First-principles data

| Formula | Space group | System | experiment | Method | Remark | Result |
|---|---|---|---|---|---|---|
| InAl2PAs2 | Imm2 | +1.2% equibiaxial strain in (010) | - | GLLB-SC | - | computed Eg 2.3 eV |
| ordered W0.75Mo0.25S1.75Te0.25 | - | 2D slab, -1.2% in-plane biaxial strain | - | DFT (PBE) | doubtful | electron affinity 3.5 eV |
| Rb2PdAgF6 | I4/mmm | -3% strain along [001], no Poisson relaxation | - | DFT (PBE) | - | electronic DOS in a window of about ±0.2 eV centered on the Fermi energy 0.377 states/eV per atom |
| sphalerite (zinc(II) sulfide) | - | - | highest zone-centre phonon 278 cm⁻¹ (at 16 K, by Raman scattering) | DFT-LDA | without LO-TO splitting | ω_max(Γ) 290 cm-1 |
| HfMoN2 | P-6m2 | - | - | DFT (PBE) | - | volume per atom 11 Å3/atom |
| cubic zirconium mononitride | - | - | volume 11.99 Å³/atom (diffraction) | DFT-LDA | - | volume per atom 11 Å3/atom |
| akimotoite (magnesium metasilicate) | R-3 | - | - | DFT (PBE) | - | E − E(Ibam) 79.06 meV/atom |
| Zr2Ni8AgGa | R3m | -1% equibiaxial strain in (0001) | - | DFT (PBE) | - | electronic DOS in a window of about ±0.4 eV centered on the Fermi energy 0.761 states/eV per atom; strain energy 2.666 meV/atom; average in-plane normal stress (+ tensile, − compressive) -3.158 GPa |